Task: estimate the PBE result for Zn3In2S6 in P3m1.
Answer: E_f -0.64 eV/atom

Experiment gives VPt2 (Immm) a volume of 14.39 Å³/atom (diffraction).
Q: What does rVV10 give for MoPt2-type VPt2 in Immm?
A: The atomic volume is 15.1 Å³/atom.

Experiment gives C (Fd-3m) a = 3.57 Å (diamond, natural diamond).
Task: estimate the rVV10 result for diamond (carbon).
Answer: a 3.581 angstrom

Q: What does LAK give for rock salt strontium telluride?
A: The polycrystalline shear modulus G is 22.5 GPa, the E (polycrystalline average) is 55.7 GPa, the effective isotropic Poisson ratio is 0.239, the elastic modulus C11 is 81.8 GPa, the elastic modulus C12 is 12.4 GPa and the elastic modulus C13 is 12.4 GPa.

Task: estimate the RPBE result for Rb2TeI6 in Fm-3m.
Answer: a 12.510 angstrom

Task: estimate the HSE06 result for CsCl-type CsBr in Pm-3m.
Answer: atomic volume 41.4 Å³/atom

Q: What does HSE06+D3 give for EuZn2P2 in P-3m1?
A: The atomic volume is 19.2 Å³/atom.

Q: What does RPBE give for LiGdF4 in I41/a?
A: The E_f is -3.60 eV/atom.

Q: What does r²SCAN+rVV10 give for Pb2MnO4 in P-42_1c (remark: in its own antiferromagnetic order)?
A: The magnetic moment is 0.00 μ_B/atom.

Q: What does BEEF-vdW give for YAB (yttrium aluminum borate) in R32?
A: The E_f is -2.84 eV/atom.

Measurements on TbPO4 (I41/amd) find a highest zone-centre phonon of 1049 cm⁻¹ (zircon, single crystal, 298 K, highest Raman-active mode, B1g internal; 11 of 12 expected Raman modes observed, polarized Raman).
Q: What does r²SCANh give for terbium orthophosphate (TbPO4) in I4_1/amd (remark: without LO-TO splitting)?
A: The maximum zone-center phonon frequency (no LO-TO splitting) is 1073 cm-1.

Measurements on Cd (P63/mmc) find a C33 of 50.85 GPa (hexagonal, single crystal, 300 K), a C44 of 20.1 GPa (hcp, 293 K) and a C66 of 37.4 GPa (hcp, single crystal, 298 K).
Task: estimate the r²SCAN result for hcp cadmium metal.
Answer: elastic modulus C33 42.0 GPa, elastic modulus C44 16.1 GPa and elastic modulus C66 38.7 GPa

As measured, Ce2O3 (P-3m1) has a formation enthalpy of -440 kcal/mol.
Task: estimate the revTPSS result for hexagonal cerium sesquioxide.
Answer: E_f -3.29 eV/atom

Task: estimate the BEEF-vdW result for W5B21 in P6_3/m (remark: in the model cell's axes, which needn't be the real crystal's).
Answer: elastic modulus C11 611 GPa, elastic modulus C12 108 GPa, elastic modulus C13 145 GPa, elastic modulus C33 527 GPa, elastic modulus C44 258 GPa and elastic modulus C66 252 GPa

Task: estimate the rVV10 result for scacchite (manganese chloride).
Answer: atomic volume 22.6 Å³/atom

In experiments on CaMgSi (Pnma), a = 7.476, b = 4.426, c = 8.301 Å (powder XRD, on the paper's own axes).
Q: What does rVV10 give for calcium magnesium silicide (CaMgSi) in Pnma?
A: The a is 7.454 angstrom, the unit-cell parameter b is 4.424 angstrom and the unit-cell edge length c is 8.295 angstrom.

Q: What does rev-vdW-DF2 give for CsDyCdSe3 in Cmcm?
A: The E_f is -1.39 eV/atom.

Measurements on Cs2CO3 (P21/c) find a formation enthalpy of -1139.7 kJ/mol (298 K).
Task: estimate the SCAN result for caesium carbonate (Cs2CO3) in P2_1/c.
Answer: E_f -1.91 eV/atom

Experiment gives TlBiS2 (R-3m) a band gap of 0.4 eV.
Q: What does PBE0 give for TlBiS2 in R-3m?
A: The computed direct band gap is 1.56 eV.

Q: What does revPBE give for calcite-type cobalt(II) carbonate?
A: The spin magnetic moment μS on the cobalt atom is 2.52 Bohr magnetons.

Experiment gives SbSBr (Pnma) a band gap of 2.22 eV.
Q: What does G0W0 from PBE give for SbSBr in Pnma (on the r2SCAN+rVV10 structure)?
A: The computed direct band gap is 2.66 eV.

Q: What does RPBE give for gallium(III) chloride (GaCl3) in C2/m (remark: it relaxed far from the starting structure)?
A: The a is 12.765 angstrom, the unit-cell parameter b is 9.131 angstrom, the unit-cell edge length c is 7.883 angstrom and the β angle is 126.24 degrees.

Task: estimate the vdW-DF2 result for half-Heusler GdPdBi.
Answer: bulk modulus B 59 GPa

Experimentally, AgGaS2 (I-42d) has a = 5.742, c = 10.26 Å (single crystal).
Task: estimate the r²SCANh result for chalcopyrite silver thiogallate.
Answer: a 5.758 angstrom and unit-cell edge length c 10.366 angstrom

Measurements on NiTa2O6 (P42/mnm) find an ordered moment of 1.6 μB (for Ni, 1.5 K, neutron powder diffraction).
Q: What does LDA give for NiTa2O6 in P42/mnm?
A: The spin magnetic moment μS on the nickel atom is 1.45 Bohr magnetons.

Experimentally, Cs2NaBiCl6 (Fm-3m) has an optical gap of 3.1 eV (powder, diffuse reflectance).
Q: What does r²SCAN+rVV10, corrected for spin-orbit coupling give for elpasolite cesium sodium bismuth chloride?
A: The computed band gap Eg is 3.20 eV.

Task: estimate the r²SCAN0 result for C15 YFe2.
Answer: E_f 0.11 eV/atom

In experiments on Li2ZrO3 (C2/c), a = 5.422, b = 9.022, c = 5.419 Å (neutron powder diffraction, on the paper's own axes).
Q: What does PBE give for monoclinic lithium metazirconate?
A: The a is 5.451 angstrom, the unit-cell parameter b is 9.078 angstrom, the unit-cell edge length c is 5.452 angstrom and the β angle is 112.68 degrees.

Experimentally, RbTiO(PO4) (Pna21) has a volume of 13.91 Å³/atom (293 K, diffraction).
Q: What does vdW-DF3-opt2 give for rubidium titanyl phosphate (RbTiO(PO4)) in Pna2_1?
A: The atomic volume is 14.0 Å³/atom.

Experiment gives MgNb2O6 (Pbcn) an optical gap of 4.2 eV (single crystal, 15 K, optical absorption edge).
Q: What does HSE06+D3 give for columbite magnesium niobate?
A: The computed direct band gap is 5.32 eV.

Experiment gives ZrIrSn (P-62m) a volume of 18.88 Å³/atom (diffraction).
Q: What does OFR2 give for ZrIrSn in P-62c?
A: The atomic volume is 18.9 Å³/atom.

Task: estimate the HSEsol result for RbClO3 in R3m.
Answer: computed direct band gap 6.99 eV